{"compound": "zircon-type HfSiO4", "system": "sheared by +4.5% between the [110] and [001] axes", "method": "HSE06 hybrid DFT", "calculated band gap Eg [eV]": 6.70, "observed": "unstrained HfSiO4 (amorphous): band gap = 6.0 eV"}
{"compound": "RbNaI2O6", "space_group": "Pm", "method": "HSE12s", "calculated band gap Eg [eV]": 4.25}
{"compound": "Sn5GeSi3C", "space_group": "Cm", "system": "at 1 GPa", "method": "r2SCAN meta-GGA", "lowest zone-center optical phonon frequency (negative if imaginary) [cm^-1]": 54.25}
{"compound": "Ca2Zn4S5Se", "space_group": "P3m1", "method": "r2SCAN meta-GGA", "electron band mass [m0]": 0.22}
{"compound": "In3GaBi4S4", "space_group": "P1", "method": "r2SCAN+D3(BJ)", "electron band mass [m0]": 0.16}
{"compound": "Y2Cu2Te", "space_group": "P-6m2", "method": "DFT-LDA", "calculated band gap Eg [eV]": 0.00}
{"compound": "Cd3Zn2Te5", "space_group": "I-4m2", "method": "HSE06 hybrid DFT", "calculated smallest direct gap [eV]": 1.668, "observed": "Zn0.40Cd0.60Te (alloy, F-43m): band gap = 1.84 eV (film, 4.5 K, exciton photoluminescence plus binding energy)"}
{"compound": "NiPt2Cu2Ga", "space_group": "P2/m", "method": "DFT (PBEsol)", "near-Fermi-level density of states (DOS, window half-width ≈ 0.4 eV) [states/eV per atom]": 0.529, "highest zone-center phonon frequency of the computed cell [cm^-1]": 253.1, "ΔH_mix relative to Ni3Cu2Ga (Cmmm) and Pt3Cu2Ga (Cmmm) [meV/atom]": -17.58}